First-principles data

Sc2Cl3 (C2/m) / r2SCAN / net magnetization 0.0 μB per atom
MgV2Rh5Pd4 (Pmm2, orthorhombic) / r2SCAN / modulus of rigidity 104 GPa / tensile modulus 268 GPa
HoAu3 (P63/mmc, hexagonal) / PBE / V/N 20 Å³/atom [experiment: HoAu3 (Pmmn): volume 19.13 Å³/atom (diffraction)]
SiH2IF (P21/m) / r²SCAN+D4 / V/N 20 Å³/atom